Calculated properties

[HSEsol] germanium dioxide (space group Pna2_1), (010) slab, 14.3 Å film: calculated band gap = 4.00 eV; vs lab value: bulk GeO2 (rutile, P42/mnm): band gap = 4.68 eV (10 K, optical absorption)
[r2SCAN+SOC] V2Pt3 (space group I4/mmm): calculated band gap = 0.00 eV
[mTASK] In2SeS (space group Imm2), sheet, 1 layer: calculated band gap = 2.97 eV
[HSE12+SOC] PtSTe (space group P2_1/m): calculated band gap = 0.00 eV
[PBEsol] RbBS2 (space group R-3c), (10-11) slab, 11.2 Å film: calculated band gap = 2.38 eV
[HSEsol] GaAl2AsSb2 (space group Cm), (010) surface, 8.5 Å film: calculated band gap = 1.38 eV
[WC] Mo2PtPd6 (space group C2/m), (001) slab, 11.6 Å film: calculated band gap = 0.00 eV
[HISS] AgInZrTe3 (space group P2_1/m), (010) slab, 6.1 Å film: calculated band gap = 0.00 eV
[HSE06] TiAl2 (space group P6_3/mmc), (10-10) slab, 13.2 Å film: calculated band gap = 0.00 eV
[r2SCAN] La2SnO (space group P4/nmm), (001) slab, 9.2 Å film: calculated band gap = 0.00 eV
[HISS] Sc3ZnAl3Si2 (space group P-62m), (10-10) surface, 5.8 Å film: calculated band gap = 0.00 eV
[LDA] Y3AgCu2 (space group P4/mmm), (110) surface, 9.8 Å film: calculated band gap = 0.00 eV
[HSE06] Sc5Co4Pd (space group P4/mmm): calculated band gap = 0.00 eV
[r2SCAN] RbAgS3 (space group C2/c), (001) slab, 14.0 Å film: calculated band gap = 1.65 eV
[r2SCAN] AcBr2I (space group Cmcm), (100) slab, 9.6 Å film: calculated band gap = 3.44 eV
[HSE06] SrCl4 (space group P-1), (100) slab, 5.1 Å film: calculated band gap = 4.47 eV
[HSE06] Ti4C3Bi (space group R-3m): calculated band gap = 0.00 eV
[HSE06] Ba3Sc2Bi4 (space group C2/m), (010) surface, 4.9 Å film: calculated band gap = 1.31 eV
[PBEsol] NaLuRhSb (space group Imm2): calculated band gap = 0.00 eV
[HSE06] CdGa2GeO6 (space group C2/c), (001) slab, 10.5 Å film: calculated band gap = 3.21 eV
[HSE06] scheelite-type yttrium orthovanadate, (101) slab, 9.1 Å film: calculated band gap = 4.77 eV; vs lab value: bulk YVO4 (I41/amd): band gap = 3.8 eV
[GAM] HfTiSe4 (space group Imma): calculated band gap = 0.00 eV
[HISS+SOC] Ga5PAs3Sb (space group Cm), (010) surface, 8.1 Å film: calculated band gap = 1.73 eV
[PBEsol+DMFT] TaRuSi (space group P2_1/m): calculated band gap = 0.00 eV; vs lab value: TaRuSi (oI36, Ima2): band gap = 0 eV (a metal, no gap)
[LDA] VIrCoAl (space group F-43m): calculated band gap = 0.00 eV
[HSE06] RbCl2 (space group I4/mmm): calculated band gap = 4.25 eV
[rVV10] V2CdCl6 (space group C2/m) (remark: not the ground state): calculated band gap = 0.79 eV
[BEEF-vdW] ZrAuIn (space group P-62m): calculated band gap = 0.00 eV
[r2SCAN] Co2MgSi (space group Immm): calculated band gap = 0.00 eV
[HISS+SOC] Rh2In2Sn (space group P-3m1), (10-10) slab, 7.7 Å film: calculated band gap = 0.00 eV
[HSE06] CaLa4Au5, slab model of the (110) surface, about 10 Å thick ({110} on the underlying cubic axes), with Li for the outermost Ca: calculated band gap = 0.00 eV
[HISS] HfTiSi2O8 (space group Immm): calculated band gap = 3.92 eV